Task: estimate the DFT-PBEsol result for Ta7W (space group P-4m2).
Answer: cell volume per atom 18 Å3/atom

Task: estimate the DFT-r2SCAN result for Ca3Pd2Au (space group P4/mmm).
Answer: cell volume per atom 22 Å3/atom

Task: estimate the DFT-PBEsol result for Mg3La3IrPd2 (space group P-62m).
Answer: cell volume per atom 23 Å3/atom

Task: estimate the DFT-PBEsol result for Co3Ga2 (space group P4/mmm).
Answer: cell volume per atom 11 Å3/atom

Task: estimate the DFT-r2SCAN result for KMg3ZnBi3 (space group R3m).
Answer: cell volume per atom 31 Å3/atom

Task: estimate the SG4 result for Pd4Ag3AuZn2 (space group Amm2).
Answer: cell volume per atom 15 Å3/atom

Q: What does DFT-PBEsol give for WIr2Ga (space group P4/mmm)?
A: The cell volume per atom is 14 Å3/atom.

Q: What does MACE-MPA-0 (machine-learned potential) give for YCr6Ge6 (space group P6/mmm)?
A: The cell volume per atom is 14 Å3/atom.

Q: What does DFT-r2SCAN give for wurtzite AlP?
A: The cell volume per atom is 20 Å3/atom.

Q: What does DFT-PBEsol give for SrTeO4 (space group P2/c)?
A: The cell volume per atom is 15 Å3/atom.
Experimentally, SrTeO4 (Pbcn) has a volume of 15.40 Å³/atom (295 K, diffraction).

Task: estimate the DFT-HSE06 result for Zr3PAs (space group Cmcm).
Answer: cell volume per atom 20 Å3/atom

Q: What does DFT-PBEsol give for NbAl2W12 (space group I4/m)?
A: The cell volume per atom is 16 Å3/atom.

Task: estimate the PET-OMat-S (machine-learned potential) result for RhCo5Ni2 (space group Pmmn).
Answer: cell volume per atom 11 Å3/atom

Task: estimate the DFT-r2SCAN result for Ti3Ni3GeSi2 (space group P-62m).
Answer: cell volume per atom 13 Å3/atom

Q: What does DFT-PBEsol give for Pb4S3 (space group C2/m)?
A: The cell volume per atom is 26 Å3/atom.

Q: What does DFT-PBEsol give for Rb2TlP (space group Amm2)?
A: The cell volume per atom is 37 Å3/atom.